Computed values

Compound  Symmetry  System  Functional  Remark  Result  measured
TiNbCu6  P4/mmm  -  r²SCAN+rVV10  -  density of states within about 0.2 eV of the Fermi energy 0.509 states/eV per atom  -
CaHOF  R3m  +0.8% biaxial strain parallel to (0001)  r²SCAN+D4  -  strain energy E_s 0.701 meV per atom; average in-plane stress (tensile positive) 1.030 GPa  -
Co3PdSi4  R3  -  DFT (PBEsol)  without LO-TO splitting  highest Γ-point phonon frequency 409 cm^-1  -
ScGe2NbO8  I-4m2  -  DFT (PBEsol)  -  harmonic mean of the directional hole effective masses 2.619 m₀; Voigt–Reuss–Hill shear modulus 84.75 GPa; VRH Young's modulus 223.7 GPa; elastic stiffness c11 347.8 GPa; elastic stiffness c12 89.24 GPa  -
Sc3Zn2In  P4/mmm  -  DFT (r2SCAN)  -  volume 19.7 A^3/atom  -
K2CdSnS4  I-4  -  DFT (r2SCAN)  -  static dielectric constant 11.0  -
Zn3Te2Cl2  I2_13  -  PBEsol+D3  -  lowest optical phonon frequency at Γ (imaginary shown as negative) 30.78 cm^-1  -
zinc-blende SiGe  -  -  Tersoff (force field)  -  volume 21.3 A^3/atom  -
B2 cesium iodide  -  under 0.5 GPa pressure  hybrid DFT (HSE06)  -  computed E_g (direct) 4.999 eV  CsI (B2 (CsCl type), Pm-3m): band gap = 6.4 eV (at zero pressure)
TaMoSi2C4  P3m1  under 4 GPa pressure  DFT (LDA)  -  density of states within about 0.2 eV of the Fermi energy 0.436 states/eV per atom  -
Cd4Zn2Se5Te  P3m1  -  DFT (r2SCAN)  -  harmonic mean of the directional hole effective masses 0.307 m₀  -
Co3Ga2Al  P4/mmm  -  DFT (PBEsol)  -  lowest optical phonon frequency at Γ (imaginary shown as negative) 135.0 cm^-1  -
SrMg3La2  P4/mmm  -  optPBE-vdW  -  volume 32.9 A^3/atom  -
MgCeSn  I4/mmm  +2% biaxial strain parallel to (100)  DFT (r2SCAN)  -  total magnetic moment per atom 0.39 μB/atom  -
Sr2CdBi2  Cmc2_1  at the lattice parameters of Sr2CdSb2  hybrid DFT (HSE06)  -  average nearest-neighbor distance 3.088 angstrom; average Bi-site bond length (first coordination sphere) 3.230 angstrom  -
Ba3TaN3  Cmcm  -  HSE12s  -  computed E_g (direct) 1.040 eV  -
AgAuAl2S4  I-4  -  hybrid DFT (HSE06)  -  formation energy from the elements -0.81 eV/atom  -
Hf3TiO8  C2/m  -1.6% biaxial strain parallel to (001)  DFT (r2SCAN)  -  unit-cell parameter a 9.374 angstrom; cell length b 6.218 angstrom; c-axis lattice parameter 4.879 angstrom; density 8.307 g/cm^3; average nearest-neighbor distance 2.005 angstrom; shortest O–neighbor distance in the first coordination shell 1.963 angstrom  -
NaBaAgSnTe4  I-4  -  DFT (PBEsol)  -  conduction-band effective mass 1.02 m₀  -
A15 Nb3Sb  -  under 8 GPa pressure  hybrid DFT (HSE06)  doubtful  density of states within about 0.2 eV of the Fermi energy 0.210 states/eV per atom  -
Hf2TiGeC4  P3m1  -  MACE-MPA-0+D3(BJ) (machine-learned potential)  doubtful: it relaxed to a cell whose proportions differ from the given one's by over 8%  formation energy from the elements -0.03 eV/atom  -
SrAlGaGe2  I-4m2  -  hybrid DFT (HSE06)  -  volume 22.4 A^3/atom  -
RbAgPtF6  P312  -  DFT (PBEsol)  -  volume 19.2 A^3/atom  -
cubic perovskite calcium zirconate  -  -  DFT (PBEsol)  -  volume 13.8 A^3/atom  volume = 12.99 Å³/atom (diffraction)
Ca2PtNiGe2  P-4m2  -  AM05  -  density of states within about 0.2 eV of the Fermi energy 0.716 states/eV per atom  -
Zn4La  I4/mmm  -  DFT (LDA)  -  density of states within about 0.2 eV of the Fermi energy 0.341 states/eV per atom  -
Ti2N2O  Cmc2_1  -  hybrid DFT (HSE06)  -  computed E_g (direct) 3.313 eV  -
CaZn2GaSi  I-4m2  -  hybrid DFT (HSE06)  -  density of states within about 0.2 eV of the Fermi energy 0.173 states/eV per atom  -
ScSeF  C2/m  -  rSCAN  -  harmonic mean of the directional hole effective masses 0.721 m₀  -
SrBaO4  C2/m  -  DFT (PBEsol)  -  bulk modulus B 80 GPa  -
CsCaH2F  P4/mmm  -  DFT (r2SCAN)  -  lowest optical phonon frequency at Γ (imaginary shown as negative) 95.64 cm^-1; average electronic part of the relative permittivity 2.896; orientationally averaged refractive index in the long-wavelength limit 1.702; optical birefringence (extraordinary minus ordinary) -0.009  -
CsKZrF6  P312  -  DFT (r2SCAN)  -  conduction-band effective mass 0.67 m₀  -